crystal; space group; case; observed; theory; cell volume per atom [Å³ per atom]
Ni6Pd2Sn3Sb; Pmm2; +0.5% uniaxial strain along [001]; -; DFT-PBEsol; 15.9
Li2AgSb; Amm2; -; Li2AgSb (F-43m): volume 17.83 Å³/atom (diffraction); PET-MAD-S 1.6 (machine-learned potential); 24.9
C6H3I2NSe3; P-1, #2; [010] axis strained uniaxially by +1.5%; -; rVV10; 18.1
ThZrTiO6 (thorium zirconium titanium oxide); Cm, #8; -; -; DFT-r2SCAN; 13.8
CaZn2O3 (calcium zinc oxide); Immm, #71; 10 GPa; -; optB88-vdW; 11.0
KBa2BiO5 (potassium barium bismuth oxide); Immm, #71; biaxial ε∥ = -0.5%, (010) plane; -; DFT-r2SCAN; 18.7
Mg2SbAs3; Cmc2_1, #36; 0.5 GPa; -; DFT-HSE06; 27.3
La6BiSbS6; Cm; -; -; DFT-PBEsol; 32.6
Pt12AlSi3 (platinum aluminum silicide); P4/mmm, #123; -; -; DFT-PBEsol; 14.5
NaCaPbNbO6; F-43m; -; -; TPSS; 14.1
HfNbCoGe2 (hafnium niobium cobalt germanide); C2/m, #12; biaxial ε∥ = +1%, (001) plane; -; DFT-PBEsol; 15.5
elemental silicon; C2/m, #12; biaxial ε∥ = +1.2%, (010) plane; unstrained Si (Fd-3m): volume 20.02 Å³/atom (298 K, diffraction); PET-MAD-S 1.6 (machine-learned potential); 21.4